Calculated properties

- Sc₄Co₇Ge₆ [Im-3m], neutral Sc vacancy defect, pure-element reservoirs, 34-atom supercell: LDA energy of formation 4.27 eV
- SnGe₂Te₃ [Cm]: GGA-PBE theoretical largest E_g near the Fermi energy 0.515 eV, theoretical gap between the highest occupied and lowest unoccupied levels 0.515 eV
- Ni₂In₃, (0001) thin film, ~10 Å thick, outermost In replaced by Ga: LDA workfunction 4.87 eV
- Nb4AsN3 [C2]: GGA-PBE volume per atom 12.8 Å³/atom
- Ta3Sb [Pm-3n]: SevenNet-l3i5 (machine-learned potential) volume per atom 18.6 Å³/atom [measured: volume = 18.24 Å³/atom (diffraction)]
- SnPbSi3CGe4 [Cm]: optB88-vdW formation energy 0.32 eV atom⁻¹
- MoVSe4 [P-6m2], Cr substituting for Mo, 1 in 4: PBE+D3(BJ) substitution energy E_sub 0.74 eV
- MgCd₂Zn₃O₆ [Cm], neutral O vacancy defect (site 1 of 6), 36-atom host supercell: HSE06+D3(BJ) theoretical largest E_g near the Fermi energy 2.500 eV, theoretical gap between the highest occupied and lowest unoccupied levels 2.500 eV
- B1 CdSe: GGA-PBE (remark: doubtful) mean density of states in a window of roughly ±0.2 eV centred on E_F 0.172 states/eV per atom
- CoFe(100) slab [Cmmm], t_film = 5.6 Å: WC mean density of states in a window of roughly ±0.2 eV centred on E_F 1.154 states/eV per atom, spin polarisation in the vicinity of the Fermi level -61.41 %, max. atomic spin moment m_s 2.789 μB
- BiSb(11-20) slab [R3m], t_film = 13.3 Å: r²SCAN conduction band minimum below the vacuum level 4.24 eV
- BAs [P3m1]: rev-vdW-DF2 (remark: doubtful) hole effective mass (harmonic mean over directions) 0.283 m0
- Cd₂ZnTe₃(100) slab [Imm2], t_film = 6.7 Å: r²SCAN ⟨d_NN⟩ 2.678 Å, slab thickness d between the centres of the outermost atoms 4.941 Å, minimum nearest-neighbour distance 2.580 Å
- CoNiSi₄ [P4/mmm], neutral H interstitial, pure-element reservoirs, 24-atom supercell: SevenNet-0 (machine-learned potential) energy of formation 0.73 eV
- Ni₂AsSb [P-6m2], neutral As antisite on the Ni site, pure-element reservoirs, 32-atom supercell: GGA-PBEsol (remark: doubtful: it includes the strain energy of another functional's geometry) energy of formation 1.51 eV
- SnSb₂Te₄ [R-3m], ultrathin sheet, layer count 1: r²SCAN conduction band minimum below the vacuum level 4.16 eV